First-principles data

We ran DFT-HSE06 on a neutral Ag vacancy (Vac_Ag) in strontium silver vanadium oxide (SrAgVO4) [P2_1/m, no. 11] (28-atom cell) and found that its calculated width of the largest electronic gap close to E_F is 3.519 eV, its calculated E_gap (HOMO-LUMO) is 0.064 eV, its net spin magnetic moment per cell is 1 Bohr magnetons and its highest spin moment of any atom is 0.224 Bohr magnetons.
When Hf6Co4Si3Ge3 [Amm2, no. 38] is calculated with DFT-r2SCAN, the mean Ge–neighbor distance (9 nearest neighbors) is 2.643 Å.
When body-centered cubic tantalum metal is calculated with DFT-PBEsol, the cell volume per atom is 17.7 A^3/atom. As measured, it has a volume of 18.06 Å³/atom (diffraction).
We ran DFT-HSE06 on the (100) surface of TaMo [P4/nmm] (4.8 Å film) and found that its calculated bandgap energy is 0.00 eV.
We ran r²SCAN+D3(BJ) on Ba6PN2 [C2/m, no. 12] and found that its near-Fermi-level density of states (DOS, window half-width ≈ 0.2 eV) is 0.494 states/eV per atom.
We ran DFT-r2SCAN on the (001) surface of Co4Pt3 [I4/mmm] (12.5 Å film) and found that its magnetization M is 1.27 μ_B/atom.
We ran HSE03+SOC on a (1 1 0)-oriented surface of Ta-Ni-Al compound TaNiAl2 [P4/mmm, no. 123] (6.0 Å film) and found that its near-Fermi-level density of states (DOS, window half-width ≈ 0.2 eV) is 0.526 states/eV per atom.
When a neutral Se vacancy (VSe) (site 8 of 10) in tantalum niobium molybdenum selenide (Ta2Nb2MoSe10) [R3m, no. 160] (45-atom cell, from the pure elements) is calculated with rVV10, the ΔE_f is 2.27 eV.
When a neutral Sb vacancy (VSb) (site 3 of 6) in InGa6AsSb6 [Cm, no. 8] (42-atom cell) is calculated with PBEsol+D3(BJ), the calculated E_gap (HOMO-LUMO) is 0.000 eV.
When a neutral Cr antisite on the Te site (Cr_Te) (next to 2 Cr and 1 V) in indium chromium vanadium telluride (InCr3VTe8) [R3m, no. 160] (26-atom cell, from the pure elements) is calculated with DFT-r2SCAN, the ΔE_f is 2.27 eV.
We ran PET-OMat-S (machine-learned potential) on Nb2MoWPt2Al10 [Fmm2, no. 42] and found that its v_t (polycrystal) is 3.347 km/s and its Debye temperature Θ_D from the average sound velocity is 443.2 K.
When a C substitutional on S (CS) (3-fold site) in Chevrel-phase KMo6S8 (1 in 16) is calculated with DFT-HSE06, the near-Fermi-level density of states (DOS, window half-width ≈ 0.4 eV) is 0.263 states/eV per atom.
We ran DFT-PBEsol on a neutral Ti vacancy (VTi) (next to 3 C and 3 N) in Ti4NbCN4 [R-3m, no. 166] (40-atom cell) and found that its near-Fermi-level density of states (DOS, window half-width ≈ 0.4 eV) is 0.334 states/eV per atom.
We ran r²SCAN+SOC on a (10-10)-oriented surface of Mg-Y-Au-Ga compound Mg3Y3Au2Ga [P-62m, no. 189] (13.1 Å film) (remark: doubtful: it includes the strain energy of another functional's geometry) and found that its surface energy γ is 1.34 J m⁻².
When a Ni substitutional on Fe (NiFe) in L12 FePd3 [Pm-3m, no. 221] (1 in 8) is calculated with DFT-HSE06, the near-Fermi-level density of states (DOS, window half-width ≈ 0.4 eV) is 0.440 states/eV per atom, the spin polarisation in the vicinity of the Fermi level is -38.41 %, the net spin magnetic moment per cell is 34.54 Bohr magnetons and the highest spin moment of any atom is 3.813 Bohr magnetons.
When the Ta-W compound Ta5W [P4/mmm, no. 123] is calculated with vdW-DF3-opt1, the near-Fermi-level density of states (DOS, window half-width ≈ 0.2 eV) is 1.130 states/eV per atom.
We ran DFT-PBEsol on the Sr-Pt-In compound SrPtIn [P-62m, no. 189] and found that its cell volume per atom is 23.7 A^3/atom.
We ran DFT-r2SCAN on a (1 0 0)-oriented surface of Ge2Si2C [Imm2, no. 44] (5.4 Å film) (remark: doubtful: the cells may differ in a second way, such as a distortion that only some of them made, so their differences needn't come from the stated change) and found that its work function is 4.79 eV.
When a (1 0 0)-oriented surface of rubidium hydrogen sulfide [Cmcm, no. 63] (7.3 Å film) is calculated with BLYP (remark: doubtful: it includes the strain energy of another functional's geometry), the surface energy γ is 0.11 J m⁻².
We ran rev-vdW-DF2 on Pb substituting for Ge in La10Ge3As3 [P-62m] (1 in 6) and found that its near-Fermi-level density of states (DOS, window half-width ≈ 0.4 eV) is 0.945 states/eV per atom.
When titanium platinum oxide (TiPtO4) [I4_1md, no. 109] is calculated with HSEsol, the directional harmonic mean hole mass ⟨1/m_h*⟩⁻¹ is 1.423 mₑ.
We ran DFT-r2SCAN on a (10-10)-oriented surface of NiAs-type niobium monosulfide (11.3 Å film) and found that its work function is 4.06 eV.
When Hg4BiS2Cl5 [P2_1, no. 4] is calculated with PBEsol+D3 (remark: doubtful: it includes the strain energy of another functional's geometry), the ΔE_f is -0.65 eV per atom.
We ran DFT (LDA) on tantalum indium selenide (Ta3In2Se6) [R32, no. 155] (remark: doubtful: it includes the strain energy of another functional's geometry) and found that its ΔE_f is -0.71 eV per atom.
When a Ga substitutional on Sn (GaSn) (next to 6 S) in ZrSnS2Te2 [P3m1, no. 156] (1 in 8) is calculated with rVV10, the near-Fermi-level density of states (DOS, window half-width ≈ 0.4 eV) is 0.407 states/eV per atom.
We ran LDA+U on a neutral H interstitial defect (H_i) in lithium manganese antimonide (LiMnSb) [P4/nmm, no. 129] (24-atom cell) and found that its net spin magnetic moment per cell is 1 Bohr magnetons and its highest spin moment of any atom is 4.385 Bohr magnetons.
We ran DFT-HSE06 on a Cu substitutional on Sn (CuSn) in lead tin sulfide (Pb3SnS4) [Pm, no. 6] (1 in 4) (remark: doubtful: it includes the strain energy of another functional's geometry) and found that its ΔE_sub is 0.75 eV.
When a free-standing 2D crystal of Te2SeO7 [Pmn2_1, no. 31] (1 layer) is calculated with MS-B86bl, the IP is 8.15 eV.
When tetragonal diiron boride is calculated with DFT-PBEsol, the a is 5.008 Å and the length of lattice vector c is 4.179 Å. When Fe2B (I4/mcm) is measured, a = 5.1 Å (tetragonal).
We ran PET-MAD-S 1.6 (machine-learned potential) on Al3GaSbAs3 [R3m, no. 160] and found that its ΔE_f is -0.46 eV per atom.
We ran DFT-r2SCAN on Ti5Se3S [Cm] and found that its ΔE_f is -1.24 eV per atom.
When a (11-20)-oriented surface of NaGeP [P6_3mc, no. 186] (7.2 Å film) is calculated with DFT-PBEsol, the IP is 3.71 eV.